First-principles data

Ti3Te4Se2 (space group P3m1); r2SCAN+rVV10; volume: 25.7 Å³/atom
LaGa2Ge2 (space group I4/mmm); r2SCAN; volume: 21.2 Å³/atom
ScMoN2 (space group R-3m); r2SCAN; volume: 10.5 Å³/atom
IrPd2In4 (space group I4/mmm); r2SCAN; volume: 19.2 Å³/atom
Y3Rh8Sb4 (space group Fm-3m); r2SCAN; volume: 18.0 Å³/atom
MnSnMoO6 (space group P4_2nm); r2SCAN+U; volume: 11.2 Å³/atom
Ce2PCl2 (space group P-3m1); r2SCAN+rVV10; volume: 27.7 Å³/atom
Ba3Mn2HfO9 (space group P63/mmc); r2SCAN+U; volume: 13.3 Å³/atom
Ta3Ru4Al (space group P4/mmm); r2SCAN; volume: 15.2 Å³/atom
CaLaP (space group I4/mmm); r2SCAN+rVV10; volume: 26.2 Å³/atom
MgMn2(PO4)2 (space group C2); r2SCAN+U; volume: 11.6 Å³/atom
YPtCu (space group P-6m2); r2SCAN; volume: 19.2 Å³/atom
Ti10AuSb5 (space group I422); r2SCAN; volume: 18.3 Å³/atom
Ti2Co2Pd (space group P4/mbm); r2SCAN; volume: 13.6 Å³/atom
LaRuIn (space group C2/m); r2SCAN; volume: 23.9 Å³/atom
K3Ca2PaS6 (space group C2/m); r2SCAN+rVV10; volume: 26.1 Å³/atom
Sr3(SH)4S (space group P-3m1); r2SCAN+rVV10; volume: 22.7 Å³/atom
Na2Mn2TiTe6 (space group C2/m); r2SCAN+rVV10; volume: 28.2 Å³/atom
Zr7Zn (space group P4/mmm); r2SCAN; volume: 22.0 Å³/atom
C4H12I4PtS2 (space group P2_1/c); r2SCAN+rVV10; volume: 15.1 Å³/atom [observed: volume 16.09 Å³/atom (293 K, diffraction)]
Cs2Sn2Se2S (space group C2/m); r2SCAN+rVV10; volume: 34.3 Å³/atom
La2Pt3Al4Si (space group P-4m2); r2SCAN; volume: 19.5 Å³/atom
AgCuGaF6 (space group C2/c); r2SCAN; volume: 13.6 Å³/atom
NpAm(PO4)2 (space group P-1); r2SCAN; volume: 12.4 Å³/atom
Cs2CuScI6 (space group Fm-3m); r2SCAN+rVV10; volume: 37.9 Å³/atom
Zr2PdPtCu2Al2 (space group P-4m2); r2SCAN; volume: 15.9 Å³/atom
Cu3ZnV4O14 (space group P1); r2SCAN; volume: 13.3 Å³/atom
VPt6In (space group P4/mmm); r2SCAN; volume: 15.5 Å³/atom
Ta8Ni (space group I4/mmm); r2SCAN; volume: 17.2 Å³/atom
Th4P3S (space group R-3m); r2SCAN; volume: 24.8 Å³/atom
RhIr4 (space group I4/m); r2SCAN; volume: 14.1 Å³/atom
CsTlTeSe3 (space group Cmcm); r2SCAN+rVV10; volume: 37.8 Å³/atom